CuCd<sub>2</sub>ZnO<sub>4</sub> in No. 156
functional: DFT-PBE
energy of formation: -0.87 eV/atom

Al<sub>4</sub>PAs<sub>3</sub> in No. 38, fixed Ga<sub>4</sub>PAs<sub>3</sub> cell
functional: HSEsol
theoretical smallest direct gap: 2.065 eV

rutile SnO2 in P42/mnm, +0.8% biaxial strain in the (001) plane
functional: DFT-r2SCAN
mean electron mass: 0.22 m_e
experiment: unstrained SnO2 (P42/mnm): electron mass 0.3 m_e (density-of-states)

cubic CdSe in No. 216, (111) biaxial strain, ε = -0.75%
functional: PBE+D4
volume: 28.6 Å³/atom
experiment: unstrained CdSe (P63mc): volume 28.05 Å³/atom (diffraction)

Ta<sub>2</sub>ZrC<sub>3</sub> in No. 139, fixed Hf<sub>2</sub>ZrC<sub>3</sub> cell
functional: DFT-PBEsol
density of states within about 0.2 eV of the Fermi level: 0.320 states/eV per atom
Drude plasma energy (in the basal plane): 6.251 eV
resistivity times mean free path, ρλ (mean over directions): 9.610 10⁻¹⁶ Ω m²
resistivity times mean free path, ρλ (in the basal plane): 9.815 10⁻¹⁶ Ω m²
resistivity times mean free path, ρλ (along c): 9.226 10⁻¹⁶ Ω m²

SrZrO<sub>3</sub> in No. 221, fixed SrTiO<sub>3</sub> cell
functional: GW (G₀W₀@PBE)
theoretical band gap: 5.23 eV

Ga3AlO6 in Cm, +1.6% biaxial strain in the (001) plane
functional: DFT-PBEsol
mean electron mass: 0.26 m_e

Sn<sub>3</sub>Si<sub>2</sub>Ge<sub>5</sub> in No. 160
functional: DFT-r2SCAN
energy of formation: 0.09 eV/atom

NiCu<sub>4</sub> in No. 12, biaxially strained by +3% in the (001) plane, cell otherwise fixed
functional: LAK
density of states within about 0.2 eV of the Fermi level: 0.472 states/eV per atom

AlB2-type TiB<sub>2</sub> in No. 191, (11-20) biaxial strain, ε = -2%
functional: SevenNet-0 (machine-learned potential)
lowest optical phonon at the zone centre (negative if imaginary): 362.4 cm⁻¹

TaCrP8 in C2
functional: DFT-r2SCAN
theoretical band gap: 0.00 eV

TaW<sub>2</sub> in No. 69, uniaxially strained by +2% along [100], zero transverse strain
functional: SevenNet-l3i5 (machine-learned potential)
energy relative to the unstrained cell: 7.854 meV/atom
uniaxial stress, positive in tension: 7.337 GPa